orthorhombic CuK2Sb (Cmcm, no. 63), (310) surface by r2SCAN+rVV10 → surface energy 0.35 J/m2
GdUTe6 (Amm2) by r2SCAN+rVV10 → barrier to sliding 4.03 meV/Å², barrier to sliding, at the harder gap if there are two 4.03 meV/Å²
spinel Cr2MnO4 by r2SCAN+U → magnetic moment 0.14 μB/atom [experiment: saturation moment per atom 0.171 μB (spinel)]
trigonal Hf36CSe18 (P3m1, no. 156), ISPIN = 1 by DFT (r2SCAN) → density 11.44 g/cm³, cohesive energy 6.05 eV/atom, states at Fermi level 0.291 per eV per atom
hexagonal ordered Hf0.25Ti0.75 (P6/mmm, no. 191), ISPIN = 1 by r2SCAN+rVV10 → density 7.32 g/cm³, cohesive energy 5.35 eV/atom, states at Fermi level 0.761 per eV per atom
KInTe2 (I4/mcm) by r2SCANh → formation energy -0.93 eV/atom
enargite-type Cu3PSe4, point defect Ge_i by the study of a defect (r2SCAN, against HSE06's band edges) → defect's formation energy in mid-gap, under the growth that favours it 2.42 eV, interstitial's formation energy in mid-gap, from its element 1.46 eV
low-temperature monoclinic BiPO4 by hybrid DFT (HSE06) → calculated least direct gap 5.43 eV, calculated band gap with spin-orbit coupling 4.63 eV [experiment: band gap 3.87 eV (powder, diffuse reflectance)]